Comparing methods with experiment: volume

C3H9IN6O (P-1)
- experiment: 11.02 Å³/atom (293 K, diffraction)
- calculated, r2SCAN+rVV10: 10.43 Å³/atom

CdP2O6 (C2/c)
- experiment: 13.41 Å³/atom (296 K, diffraction)
- calculated, r²SCAN: 13.63 Å³/atom

TiIr (P4/mmm)
- experiment: 14.74 Å³/atom (diffraction)
- experiment: 15.21 Å³/atom (diffraction)
- calculated, r²SCAN: 14.87 Å³/atom
- calculated, HSE12s+SOC: 14.68 Å³/atom
- calculated, GGA-PBEsol: 14.6 Å³/atom
- calculated, GGA-PBE: 15.1 Å³/atom
- calculated, HSE: 14.75 Å³/atom

C6H18B10O2 (P-1)
- experiment: 9.27 Å³/atom (293 K, diffraction)
- calculated, r2SCAN+rVV10: 8.45 Å³/atom

YZn5 (P6/mmm)
- experiment: 17.00 Å³/atom (diffraction)
- calculated, LDA: 15.47 Å³/atom
- calculated, HSE: 17.19 Å³/atom
- calculated, TM: 16.27 Å³/atom
- calculated, GGA-PBEsol: 16.22 Å³/atom
- calculated, GGA-PBE: 17.09 Å³/atom

TbCuW2O8 (P-1)
- experiment: 12.75 Å³/atom (diffraction)
- experiment: 12.53 Å³/atom (diffraction)
- calculated, r²SCAN: 12.35 Å³/atom

Ba3Si2B6O16 (P-1)
- experiment: 11.49 Å³/atom (298 K, diffraction)
- calculated, r2SCAN+rVV10: 11.31 Å³/atom
- calculated, r²SCAN: 11.49 Å³/atom

BaLu6Ge7O24 (P21/m)
- experiment: 13.76 Å³/atom (298 K, diffraction)
- calculated, r²SCAN: 13.78 Å³/atom

Na2Cd3(P2O7)2 (P-1)
- experiment: 12.42 Å³/atom (diffraction)
- calculated, r²SCAN: 12.29 Å³/atom

Lu3Mn3Ga2Si (P-62m)
- experiment: 18.78 Å³/atom (diffraction)
- calculated, r²SCAN: 18.75 Å³/atom

84R-SiC
- experiment: 10.36 Å³/atom (diffraction)
- calculated, HSE: 10.28 Å³/atom
- calculated, r²SCAN: 10.33 Å³/atom
- calculated, LDA: 10.07 Å³/atom
- calculated, GAM: 10.24 Å³/atom
- calculated, GGA-PBEsol: 10.33 Å³/atom

ZrIr2 (Fd-3m)
- experiment: 16.61 Å³/atom (diffraction)
- calculated, GGA-PBEsol: 16.55 Å³/atom
- calculated, MACE-MPA-0 (machine-learned potential): 17.05 Å³/atom
- calculated, r²SCAN: 16.78 Å³/atom
- calculated, GGA-PBE: 17.04 Å³/atom
- calculated, mBEEF: 16.23 Å³/atom